When the potassium scandium fluoride KSc2F7 [Cmmm] is calculated with PBE, the calculated density is 3.00 g/cc, the energy relative to competing phases is 10 meV/atom and the cohesive energy is 5.47 eV/atom.

When the titanium cobalt tin silicide Ti2Co4SnSi [R-3m] is calculated with r2SCAN, the magnetic moment per atom is 0.50 μB/atom.

We ran r2SCAN on the strontium copper manganese oxide Sr4Cu3MnO9 [Pm-3n] and found that its magnetic moment per atom is 0.00 μB/atom.

When V2FeBaNa2O8 [P-3m1] is calculated with r2SCAN+U, the formation energy per atom is -2.47 eV/atom.

When the yttrium magnesium hydride Y5Mg3H8 [P4/mmm] is calculated with r2SCAN, the atomic volume is 15.2 Å³ per atom.

When Cu4Na4Se3S [P-6m2] is calculated with DD-r2SCANH with spin-orbit coupling, the smallest vertical gap relative to the band gap E_g, both from DD-r2SCANH is 0.00 eV.

When FeLaKO3Cl [P4/nmm] is calculated with r2SCAN+U, the maximum local magnetic moment is 3.59 Bohr magnetons, the μ_0M is 0.00 T and the energy of the lowest non-ferromagnetic order relative to the ferromagnetic state is -91 meV per magnetic atom.

We ran r2SCAN+rVV10 on the potassium tin phosphide KSnP [P63mc] and found that its formation energy per atom is -0.44 eV/atom.

When Ta2NiEuBa2O9 [I4/mmm] is calculated with r2SCAN+U (remark: the magnetic order is undecided), the magnetic moment per atom is 0.00 μB/atom.

We ran r2SCAN on Nb3W3Re2C2 [P4mm] (no spin) and found that its calculated density is 14.44 g/cc, its cohesive energy is 7.67 eV/atom and its density of states at the Fermi level is 0.29 per eV per atom.

We ran r2SCAN on NiGeTeO6 [R3] and found that its magnetic moment per atom is 0.22 μB/atom.

When Cr3Li3SiO8 [P2/m] is calculated with r2SCAN+U, the atomic volume is 9.0 Å³ per atom.

Measurements on Al2Se3 (defect wurtzite, P63mc) find a density of 3.91 g/cm³. Measurements on Al2Se3 (wurtzite, P63mc) find a band gap of 3.1 eV (298 K). When the aluminum selenide Al2Se3 [P21] is calculated with HSEsol, the calculated direct band gap is 2.92 eV and the calculated density is 3.96 g/cc.

We ran HSEsol on the magnesium titanium oxide Mg3Ti2O7 [C2/m] and found that its calculated band gap E_g is 4.46 eV.

We ran r2SCAN+U on the lithium manganese fluoride Li4Mn3F12 [R-3] and found that its calculated density is 3.51 g/cc and its energy relative to competing phases is 54 meV/atom.

When Ba2BO3Br [P-3m1] is calculated with HSE06, the calculated band gap E_g is 4.89 eV.

We ran HSE06 on the thallium bismuth chloride Tl3BiCl6 [P42/m] and found that its calculated band gap E_g is 3.52 eV.

When Rh2CoSn [I4/mmm] is calculated with PBE, the atomic volume is 14.9 Å³ per atom.

When intermetallic RuBe2 [P-62m] is calculated with PBE, the magnetic moment per atom is 0.00 μB/atom.

Experimentally, Hg3Se2Cl2 (I213) has a volume of 26.56 Å³/atom (diffraction). We ran r2SCAN on Hg3Se2Cl2 [I213] and found that its atomic volume is 27.7 Å³ per atom.

When the molybdenum rhodium phosphide MoRhP [Pnma] is calculated with r2SCAN, the calculated band gap E_g is 0.00 eV.

We ran r2SCAN on the lithium uranium hafnium nitride LiUHf2N4 [I4/mmm] and found that its maximum local magnetic moment is 1.01 Bohr magnetons, its μ_0M is 0.00 T, its magnitude of the spin polarisation of the Fermi-level density of states is 0.0 % and its energy of the lowest non-ferromagnetic order relative to the ferromagnetic state is -47 meV per magnetic atom.

When Si2H6Te [P21] is calculated with r2SCAN+rVV10, the magnetic moment per atom is 0.00 μB/atom.

In the lab, CdSe (P63mc) shows a volume of 28.05 Å³/atom (diffraction). When wurtzite CdSe [P63mc] is calculated with HSEsol, the atomic volume is 28.0 Å³ per atom.